First-principles data

r2SCAN+U+rVV10 run on trigonal Li₇MgMn₆Se₇Br₇ [P3] finished: shear modulus of elasticity = 10 GPa, modulus of elasticity = 27 GPa
r2SCAN meta-GGA run on Zr2Sb2O7 [C2/c] finished: V/N = 13.5 Å³ per atom
r2SCAN meta-GGA run on MnTiN2 [P3m1] finished: shear modulus of elasticity = 76 GPa, modulus of elasticity = 202 GPa
r2SCAN+U run on monoclinic SrGdMnRhO₆ [P2₁] finished: formation energy = -2.48 eV/atom
r2SCAN meta-GGA run on tetragonal MnIr [I4₁/amd] finished: V/N = 13.8 Å³ per atom [observed: MnIr (P4/mmm): volume 13.53 Å³/atom (diffraction)]
r2SCAN+rVV10 run on Ga2SiS5 [P21] finished: magnetic moment = 0.00 Bohr magnetons per atom
HSE06 hybrid DFT run on alpha-NbO2 [I41/a] finished: theoretical smallest direct gap = 1.64 eV
r2SCAN meta-GGA run on Ni2AlB3 [P63/mmc] finished: formation energy = 0.07 eV/atom
r2SCAN+U run on tetragonal Cu₄Si₃O₁₀ [I4₁/amd] finished: shear modulus of elasticity = 43 GPa, modulus of elasticity = 113 GPa
r2SCAN meta-GGA run on tetragonal Mn₂Al₅ [P4/mbm], (201)-oriented surface finished: work function φ = 4.26 eV
r2SCAN meta-GGA run on cubic Rh₂CoGa [Fm3̄m], (110)-oriented surface finished: work function φ = 4.74 eV
the RPA on formation and cohesion (on r2SCAN's orbitals) run on tetragonal YB₄ [P4/mbm] finished: E_f (RPA) = -0.63 eV/atom, cohesive energy E_coh from ACFDT-RPA = 5.96 eV/atom [observed: formation enthalpy -261.7 kJ/mol, or -0.5425 eV/atom (UB4 type, 298 K, reaction calorimetry with Pt)]
r2SCAN+rVV10 run on rock-salt SnAs, spin-unpolarized finished: theoretical band gap E_g = 0.00 eV
r2SCAN meta-GGA run on monoclinic YPdRuO₅ [C2/m] finished: largest site-resolved magnetic moment = 1.47 Bohr magnetons, magnetic polarization J = 0.11 T, abs(P(E_F)) = 41 %
r2SCAN+U run on orthorhombic BiFe₂SbO₆ [Cmc2₁] finished: formation energy = -1.53 eV/atom
r2SCAN+rVV10 run on NiTiTe4 [P21/m] (remark: the magnetic order is undecided) finished: largest site-resolved magnetic moment = 0.37 Bohr magnetons, magnetic polarization J = 0.00 T, abs(P(E_F)) = 0.00 %, energy gain of the FM state over the most stable alternative spin configuration = 0.0 meV per magnetic atom